{"compound": "CrB-type HfPt", "method": "optB88-vdW", "remark": "doubtful: it includes the strain energy of another functional's geometry", "heat of formation [eV per atom]": -1.17, "lab value": "formation enthalpy = -226 kJ/mol, or -1.171 eV/atom (experimental value quoted from Gachon et al.)"}
{"compound": "Ca2SnO4", "space_group": "Pbam, no. 55", "system": "-3% biaxial strain in the (001) plane", "method": "DFT (r2SCAN)", "softest optical mode frequency at q = 0 (negative if unstable) [cm⁻¹]": 113.4}
{"compound": "La2S2HF", "space_group": "P-6m2, no. 187", "method": "DFT (r2SCAN)", "heat of formation [eV per atom]": -2.65}
{"compound": "NaO", "space_group": "P-6m2, no. 187", "method": "DFT (PBEsol)", "remark": "without LO-TO splitting", "highest Γ-point phonon frequency [cm⁻¹]": 780, "lab value": "NaO (P-62m): highest zone-centre phonon = 793 cm⁻¹ (powder, Raman spectroscopy)"}